Crystal  Space group  System  Theory  Remark  Result  measured
AgSbS  C2/m  at 6 GPa  PET-MAD-S 1.6+D3(BJ) (machine-learned potential)  -  average volume per atom 20.9 Å³/atom  -
NbFr2SeCl5  No. 107  +1.5% uniaxial deformation along [001]  r2SCANh  -  calculated Eg (direct) 2.692 eV  -
SnCu2Br6  No. 148  pressurized to 2 GPa  rVV10  without LO-TO splitting  maximum zone-center phonon frequency (no LO-TO splitting) 209 cm^-1  -
Sr3Se2Te  No. 164  -  PBEsol  -  density 4.761 g cm⁻³; average nearest-neighbor distance 3.149 Å; lattice constant a 4.479 Å; c-axis length 11.01 Å; mean bond length between the Sr site and its 6 nearest neighbours 3.172 Å  -
Zn3Cd3SeTe5  No. 156  +2% uniaxial deformation along [0001]  PET-MAD-S 1.6+D3(BJ) (machine-learned potential)  -  average volume per atom 30.4 Å³/atom  -
NiCu2In  P4/mmm  on the lattice of NiCu2Al  TM  -  density of electronic states g(E) within roughly 0.2 eV on either side of the Fermi level 0.425 states/eV per atom; average Fermi velocity 6.471 10⁵ m/s; maximum local spin moment 0.000 Bohr magnetons  -
Sc4Ni3Mg  No. 229  -  r2SCAN  -  bulk modulus B0 93 GPa  -
TaScBa2O6  No. 139  in the unit cell of Ba2YTaO6  PBEsol  without LO-TO splitting  maximum zone-center phonon frequency (no LO-TO splitting) 731 cm^-1  -
alpha-SrSiO3  C2/c  -  OFR2  -  calculated Eg (direct) 4.750 eV  -
Mo2TiSi2C5  No. 156  -  r2SCAN  -  lowest zone-center optical phonon frequency (negative if imaginary) 67.11 cm^-1  -
ScMg2  No. 227  -  r2SCAN  -  lowest zone-center optical phonon frequency (negative if imaginary) 115.2 cm^-1  -
TaInO4  No. 65  +4.5% equibiaxial strain in (001)  PBEsol  -  average volume per atom 13.2 Å³/atom  unstrained TaInO4 (P2/c): volume = 11.98 Å³/atom (diffraction)
MoLiRbO4  No. 82  -  AM05  without LO-TO splitting  maximum zone-center phonon frequency (no LO-TO splitting) 913 cm^-1  -
ordered Hf0.8Ti0.2S1.2Se0.8  No. 156  -0.5% uniaxial deformation along [1-100]  CAM-B3LYP  -  calculated bandgap energy 3.39 eV  -
SnTiZnMgO6  No. 146  -  PBEsol  -  average volume per atom 10.8 Å³/atom  -
AgCuBeGeSe4  No. 82  -  r2SCAN+rVV10  -  ΔEf -0.37 eV atom⁻¹  -